{"formula": "CoTi2O4", "sg": "Fd-3m", "xc": "LDA", "DOS near EF (about ±0.4 eV) [states/eV per atom]": 0.869, "spin polarisation in the vicinity of the Fermi level [%]": -57.65, "maximum site-projected spin moment [Bohr magnetons]": 1.961}
{"formula": "Ba2TiSi2O8", "sg": "P4bm", "case": "-1.5% biaxial strain in the (100) plane", "xc": "LDA", "V/N [Å^3/atom]": 14, "measured": "unstrained Ba2TiSi2O8 (P4bm): volume = 14.57 Å³/atom (diffraction)"}
{"formula": "SnGe9Si6", "sg": "P3m1", "xc": "GFN1-xTB (tight binding)", "V/N [Å^3/atom]": 24}
{"formula": "BaSrZr2O6", "sg": "Pmm2", "xc": "GGA-PBE", "remark": "doubtful", "reciprocal of the direction-averaged inverse hole effective mass [mₑ]": 1.262}
{"formula": "Na2ZnSiO4", "sg": "Pc", "case": "(001) in-plane biaxial strain of +1.2%", "xc": "MACE-MPA-0 (machine-learned potential)", "strain energy [meV atom⁻¹]": 0.996, "direction-averaged in-plane stress σip (positive for tension) [GPa]": 1.024}
{"formula": "zinc-blende HfC", "xc": "PBE0@PBE", "remark": "doubtful: the step to a band edge, which was taken from another method's bands, may not hold here", "calculated minimum direct band gap [eV]": 1.547}
{"formula": "Pd2NiCu2", "sg": "P4/mmm", "xc": "GGA-PBE", "unit-cell edge length a [Å]": 3.027, "lattice parameter c [Å]": 14.36}
{"formula": "zinc-blende ZnSe", "case": "+2% (111) biaxial strain, out-of-plane dimension fixed", "xc": "GGA-PBE", "strain energy [meV atom⁻¹]": 7.224, "direction-averaged in-plane stress σip (positive for tension) [GPa]": 2.507}